DFT results

Calculations on Li2Al2Se3Te (C2) with r²SCAN (remark: without LO-TO splitting) yield a highest zone-center phonon of 376 cm-1.
With r²SCAN, we obtain for Ba2VSbO6 (Fm-3m) (remark: doubtful: the run may have ended in a false, metastable or unconverged electronic or spin state) a lowest optical phonon at the zone centre (negative if imaginary) of -986.9 cm⁻¹.
Calculations on NaLiRaSnSe4 (I-4) (+3.6% uniaxial strain along [001]) with HSE06 yield a calculated band gap of 2.92 eV.
Calculations on ZrTe2Se (P2_1/m) with LDA (remark: doubtful: it includes the strain energy of another functional's geometry) yield a formation energy of -0.85 eV/atom.
In the lab, AuMnSb (F-43m) shows a volume of 21.58 Å³/atom (diffraction). Calculations on AuMnSb (P4/nmm) with MACE-MPA-0 (machine-learned potential) (remark: not the ground state) yield a volume of 22.5 Å³/atom.
Calculations on CsNaMgO2 (C2/c) with HSE06 yield a calculated band gap of 4.68 eV.
Calculations on Au7Co (Fm-3m) with HSE06 (remark: not the ground state) yield a volume of 17.1 Å³/atom.
With HSE06+D3, we obtain for Cd2Al2Se3Te2 (P-3m1) (cell parameters taken from Mg2Al2Se3Te2) a calculated band gap of 1.70 eV.